First-principles data

PBEsol predicts that InGaPSb (space group P3m1) has a V/N of 26.9 Å³/atom.
r²SCAN predicts that CeZr3O8 (space group Pm-3m) has a V/N of 11.6 Å³/atom.
PBE gives RuAl (space group R-3m) a V/N of 13.5 Å³/atom. Experiment gives RuAl (Pm-3m) a volume of 13.39 Å³/atom (diffraction).
PBEsol predicts that ordered ZnS0.5Te0.5 (space group R3m) has a V/N of 23.5 Å³/atom.
PBEsol predicts that BaSrNbTiO6 (space group P4/nmm) has a V/N of 12.7 Å³/atom.
MACE-MPA-0 (machine-learned potential) predicts that Cd3AlGaSnO8 (space group Cm) has a V/N of 13.0 Å³/atom.
r²SCAN gives Ge3SnSi2N8 (space group R-3m) a V/N of 9.9 Å³/atom.
SevenNet-l3i5 (machine-learned potential) predicts that Pb4Al2TaNbO12 (space group I4/mmm) has a V/N of 12.6 Å³/atom.
r²SCAN gives ZnIn2Te2Se2 (space group Fmm2) a V/N of 31.1 Å³/atom.
PBEsol predicts that LaAlO3 (space group Imma) has a V/N of 10.8 Å³/atom. As measured, LaAlO3 (Pm-3m) has a volume of 11.08 Å³/atom (diffraction).
PBE predicts that ordered Li2Se0.75S0.25 (space group Pm-3m) has a V/N of 17.5 Å³/atom.
PBE predicts that Y2O3 (space group R-3c) has a V/N of 14.8 Å³/atom. Experimentally, Y2O3 (Ia-3) has a volume of 14.81 Å³/atom (diffraction).